DFT results

* beta-Li3N (space group P63/mmc), +1.5% uniaxial strain along [1-100]: PBEsol aggregate compressional wave velocity V$_{P}$ 8.620 km s⁻¹, transverse sound velocity v$_{t}$ of the polycrystalline aggregate 5.168 km s⁻¹, Θ$_{D}$ (elastic) 834.3 K; vs expt.: unstrained Li3N (alpha, hexagonal, P6/mmm): Debye temperature = 670 K (single crystal, calorimetric, heat-pulse relaxation calorimetry)
* ScPbSe$_{2}$ (space group No. 123): revPBE electronic density of states near the Fermi level (within about 0.4 eV) 0.611 states/eV per atom
* hexagonal Na$_{3}$P: PBEsol V/N 23 A^3/atom; vs expt.: volume = 23.32 Å³/atom (165 K, diffraction)
* AlB2N3 (space group I-4m2), -0.5% biaxial strain in the (100) plane: PBEsol unit-cell parameter c 11.86 Å, density 3.474 g/cc, mean nearest-neighbour distance 1.640 Å, minimum distance from B to its nearest neighbors 1.599 Å, distance from B to its farthest first-shell neighbor 1.616 Å, ε$_{⊥}$ (normal to the (100) plane) 0.166 %